cubic BAs (F-43m) (-0.8% biaxial strain in the (111) plane) was studied in PBEsol, where its hole effective mass (harmonic mean over directions) equals 0.232 m0, its polycrystalline shear modulus in the Voigt-Reuss-Hill approximation equals 131.8 GPa, its Hill-averaged Young's modulus equals 305.2 GPa, its strain energy E_s equals 2.083 meV/atom and its average in-plane stress (σ_xx + σ_yy)/2 (tensile > 0) equals -3.072 GPa. In experiments on unstrained BAs (cubic, F-43m), the Young's modulus is 388 GPa (single crystal). In experiments on unstrained BAs (zinc blende, F-43m), the shear modulus is 128 GPa (single crystal, from measured elastic constants).

Within PBE, MgZnO2 (P-4m2) (-1.6% biaxial strain in the (100) plane) is found to have a CBM effective mass of 0.26 m0.

Within PBEsol, löllingite-type As2Ru (external pressure of 2 GPa) is found to have a longest center-to-vertex distance in the As coordination polyhedron of 2.487 Å and a relative change in volume ΔV/V_0 of -1.144 %.

Bi2O6Sr (P-31m) was studied in r²SCAN, where its volume per atom equals 16.1 A^3/atom. Experiment gives it a volume of 15.77 Å³/atom (diffraction).

hexagonal B2Ta (biaxially strained by -1% in the (11-20) plane) was studied in r²SCAN, where its density of states within about 0.2 eV of the Fermi energy equals 0.309 states/eV per atom, its mean magnitude of the group velocity on the Fermi surface equals 9.255 10⁵ m/s, its ħω_p (directional average) equals 9.426 eV, its ρ_0λ averaged over transport directions equals 5.743 10⁻¹⁶ Ω m², its strain energy E_s equals 3.802 meV/atom and its average in-plane stress (σ_xx + σ_yy)/2 (tensile > 0) equals -6.790 GPa.

Within LDA, wurtzite BP (P63mc) (+1.6% biaxial strain in the (11-20) plane) is found to have a calculated minimum direct band gap of 2.624 eV. In experiments on BP (F-43m), the smallest direct gap is 4.25 eV (film, photo- and electroreflectance).

Within PBE, zinc-blende CdS (F-43m) (-2.4% biaxial strain in the (001) plane) is found to have a calculated VBM–CBM gap of 1.00 eV. In experiments on unstrained CdS (sphalerite, F-43m), the band gap is 2.4 eV.

C2HfNb (P-3m1) was studied in PBEsol, where its bulk modulus B_0 equals 255 GPa.